Calculated properties

* orthorhombic Co-Ni-Cu compound CoNiCu2 (Pmm2, no. 25): DFT (PBE) volume 11.4 Å³ per atom
* ilmenite lithium niobate: DFT (PBEsol) volume 11.0 Å³ per atom [observed: volume = 11.26 Å³/atom (diffraction)]
* orthorhombic HfSi3O8 (Immm, no. 71): DFT (PBEsol) volume 9.0 Å³ per atom
* AgAu2 (Immm): EAM (force field) volume 16.8 Å³ per atom
* monoclinic zinc metasilicate (C2/m, no. 12): DFT (PBE) volume 10.7 Å³ per atom [observed: ZnSiO3 (C2/c): volume = 11.05 Å³/atom (diffraction)]
* V3Cr3Si2 (R32): SevenNet-0 (machine-learned potential) volume 12.2 Å³ per atom
* hexagonal SnSSe (P63mc, no. 186): PET-OMat-S+D3(BJ) (machine-learned potential) volume 24.2 Å³ per atom
* NaTl-type ZnLi (Fd-3m, no. 227): DFT (PBEsol) volume 14.0 Å³ per atom [observed: volume = 15.14 Å³/atom (diffraction)]